When MoB2 (P6/mmm) is measured, the volume is 8.14 Å³/atom (diffraction). We ran DFT (PBEsol) on beta-molybdenum diboride and found that its volume is 9.0 Å³/atom. When Mg$_{2}$Zn$_{2}$S$_{3}$Te (Amm2) (under 1 GPa) is calculated with hybrid DFT (HSE06) (remark: without LO-TO splitting), the highest Γ-point phonon frequency is 391 cm^-1. We ran DFT (PBEsol) on Y$_{3}$Sc$_{2}$InN$_{6}$ (P3m1) and found that its electron effective mass m* is 0.29 mₑ. When ordered Sn$_{0.5}$Si$_{0.5}$O$_{2}$ (P222$_{1}$) is calculated with DFT (PBEsol), the calculated energy gap is 2.92 eV. When BeCdO$_{2}$ (I$\bar{4}$2d) is calculated with DFT (r2SCAN), the calculated minimum direct energy gap is 1.991 eV. We ran rVV10 on SSeTe2Ti2 (P3m1, trigonal) and found that its N(E) within ~0.2 eV of E$_{F}$ is 0.743 states/eV per atom. When Li2RhO2F (P-3m1) is calculated with r2SCAN+D3(BJ) (remark: doubtful), the hole effective mass (harmonic mean over directions) is 5.189 mₑ. We ran r2SCAN+SOC on Z phase (TaCrN) (+0.5% equibiaxial strain in (100)) and found that its N(E) within ~0.2 eV of E$_{F}$ is 0.339 states/eV per atom, its total energy per atom referenced to zero strain is 0.998 meV/atom and its mean in-plane normal stress in the tension-positive convention is 2.863 GPa.